Simulation summary

At the GGA-PBEsol level, SiGe (R-3m) (-1.5% biaxial strain in the (11-20) plane) shows an atomic volume of 21 Å³ per atom. In experiments on PdSi (Pnma), the volume is 14.65 Å³/atom (diffraction). At the GGA-PBE level, PdSi (P213, No. 198) shows an atomic volume of 15 Å³ per atom. At the LDA level, LiAuSb (P42/mmc) shows an atomic volume of 21 Å³ per atom. At the GGA-PBEsol level, Cd2SSe (P-4m2, No. 115) shows an atomic volume of 26 Å³ per atom. At the GGA-PBEsol level, Ta2SrPbO6 (P4/mmm, No. 123) (+0.75% biaxial strain in the (110) plane) shows an atomic volume of 13 Å³ per atom. According to PBE+D3(BJ), Sn2S3Se (P3m1) (+1.5% biaxial strain in the (11-20) plane) has an atomic volume of 24 Å³ per atom. According to GGA-PBEsol, In2GaAlS6 (P-6m2) has an atomic volume of 21 Å³ per atom. According to LDA, antiperovskite ZnFe3C has an atomic volume of 10 Å³ per atom.